Computed values

crystal	space group	theory	volume [Å³/atom]	lab value
LiMn3O4	No. 12	r2SCAN+U	10	-
LiAl2NbO6	No. 146	r2SCANh	9	-
scheelite-type yttrium tantalate	-	DFT (r2SCAN)	12	YTaO4 (P2/c): volume 12.22 Å³/atom (diffraction)
K4MgTe3O12	Im-3m	DFT (r2SCAN)	13	-
lanthanum diantimonide (LaSb2)	No. 129	DFT (r2SCAN)	31	-
CrB-type ScGa	-	DFT (r2SCAN)	20	volume 19.98 Å³/atom (diffraction)
Li2MnF5	C2/c	r2SCAN+rVV10	10	volume 10.62 Å³/atom (diffraction)
La4Pd3As4	No. 44	DFT (PBE)	24	-